WC predicts that La4Mn3FeSi4 (Pmm2) (+3% biaxial strain in the (001) plane) has a theoretical energy band gap of 0.0 eV. PBE predicts that PbGeZr2O6 (P4/mmm) (remark: doubtful) has a mh* (harmonic average over directions) of 1.787 m_0. PBE gives wurtzite GaN (P6_3mc) (+1% uniaxial strain along [1-100]) a theoretical energy band gap of 1.7 eV. When unstrained GaN (hexagonal, P63mc) is measured, the band gap is 3.4 eV. HSE06@PBE gives an atomically thin sheet of GeBiSbTe4 (+0.5% biaxial strain in its plane) (remark: doubtful) a CBM depth below vacuum of 4.8 eV. HSEsol gives W2Ti2S7Se (Pm) a theoretical energy band gap of 0.0 eV. PBE+D3(BJ) predicts that CaF2 (Fm-3m) (+0.5% uniaxial strain along [001]) (remark: without LO-TO splitting) has a highest Γ-point phonon frequency of 320 cm-1. Experiment gives unstrained CaF2 (fluorite, Fm-3m) a highest zone-centre phonon of 323 cm⁻¹ (single crystal, 300 K, Raman spectroscopy). optB88-vdW gives HfSn3O8 (Cmmm) an electron effective mass m* of 0.27 m_0. PBEsol gives RbLaSn2O6 (P4/mmm) (+1.5% biaxial strain in the (100) plane, other dimensions held) an average in-plane normal stress (+ tensile, − compressive) of 5.219 GPa. PBE gives AgSbS2 (Pmmm) a DOS within ~0.2 eV of EF of 0.522 states/eV per atom and an average electron speed at the Fermi level of 5.402 10⁵ m/s. PW91 gives B2 KI an enthalpy of formation of -1.6 eV/atom. Measurements on KI (Fm-3m) find a formation enthalpy of -327.9 kJ/mol (compiled standard enthalpy). GFN1-xTB (tight binding) predicts that Ga6NP2As3 (P3m1) has a volume per atom of 22 Å³/atom. rev-vdW-DF2 predicts that La2ScAlO6 (P4/mmm) has a mh* (harmonic average over directions) of 0.758 m_0. PBE+D3(BJ) predicts that Sn4Se3S5 (Cm) (+2.25% biaxial strain in the (001) plane, other dimensions held) has a theoretical direct gap Eg,dir of 0.897 eV. In experiments on unstrained SnS1.25Se0.75 (alloy, P-3m1), the optical gap is 1.71 eV (300 K, piezoreflectance). PBE predicts that MgAl2 (Fd-3m) (+1.5% biaxial strain in the (001) plane) has a lowest q = 0 optical phonon frequency ν_opt (minus sign if imaginary) of 107.7 cm-1. PBEsol predicts that Li4NbO4 (I4/m) has a volume per atom of 11 Å³/atom. PBE predicts that GaAlNBi (Pmm2) has a mass density of 6.587 g/cm3, a mean distance to the closest neighbouring atom of 2.187 Å, a length of lattice vector a of 3.312 Å, a lattice constant b of 3.933 Å, a unit-cell parameter c of 6.187 Å and a ⟨d⟩ from the N site to its 4 NNs of 2.000 Å. PBE gives CuPt-type Ga2AsSb a mass density of 5.191 g/cm3, a mean distance to the closest neighbouring atom of 2.543 Å, a length of lattice vector a of 4.236 Å, a unit-cell parameter c of 20.76 Å and a ⟨d⟩ from the Ga site to its 4 NNs of 2.596 Å. PBE gives Mg3CdZn4O8 (Pm) (-1.5% biaxial strain in the (001) plane) a length of lattice vector a of 5.687 Å, a lattice constant b of 3.284 Å, a unit-cell parameter c of 10.82 Å, a mass density of 4.723 g/cm3, a mean distance to the closest neighbouring atom of 1.994 Å and a shortest Mg–X distance (X in the first shell) of 1.934 Å. PBE predicts that 4H-Ag (P6_3/mmc) (+0.75% uniaxial strain along [1-100]) has a theoretical energy band gap of 0.0 eV. Experimentally, unstrained Ag (phase not stated) has a band gap of 0 eV (a metal, no gap). PBE predicts that Mn3Ni6InGa2 (P-3m1) (-1.2% biaxial strain in the (0001) plane) has a length of lattice vector a of 4.104 Å, a unit-cell parameter c of 10.37 Å, a mass density of 8.465 g/cm3, a mean distance to the closest neighbouring atom of 2.486 Å, a shortest Mn–X distance (X in the first shell) of 2.474 Å and a longest center-to-vertex distance in the Mn coordination polyhedron of 2.972 Å. rVV10 gives Re4S3Te5 (P3m1) a lowest q = 0 optical phonon frequency ν_opt (minus sign if imaginary) of 10.73 cm-1. PBE gives rock-salt HfC (Fm-3m) (-2% uniaxial strain along [001]) a mass density of 12.78 g/cm3, a mean distance to the closest neighbouring atom of 2.277 Å, a shortest Hf–X distance (X in the first shell) of 2.277 Å, a longest center-to-vertex distance in the Hf coordination polyhedron of 2.332 Å and a ⟨ε⊥⟩ of 0.352 %. In experiments on unstrained HfC (Fm-3m), the density is 12.7 g/cm³ (ceramic, 298 K). WC predicts that Cu4MgPb (P-6m2) (at 10 GPa) has a DOS within ~0.2 eV of EF of 0.174 states/eV per atom. PBEsol gives WO3 (Pm-3m) (+1.6% biaxial strain in the (001) plane) (remark: without LO-TO splitting) a highest Γ-point phonon frequency of 577 cm-1.